Calculated properties

At the DFT (PBEsol) level, Ba<sub>2</sub>CuH<sub>6</sub> in Cmce, #64 shows a density of 4.839 g/cm³, a mean distance to the nearest neighbour of 2.052 Å, a lattice constant a of 14.60 Å, a lattice constant b of 5.686 Å, a lattice constant c of 5.690 Å and a mean distance from the Cu site to its 4 nearest neighbours of 1.653 Å.
At the MACE-MPA-0 (machine-learned potential) level, zinc-blende CdO (ε<sub>biax</sub> = +2% in the (110) plane) shows a volume of 17.4 Å³/atom. When unstrained CdO (Fm-3m) is measured, the volume is 12.94 Å³/atom (diffraction).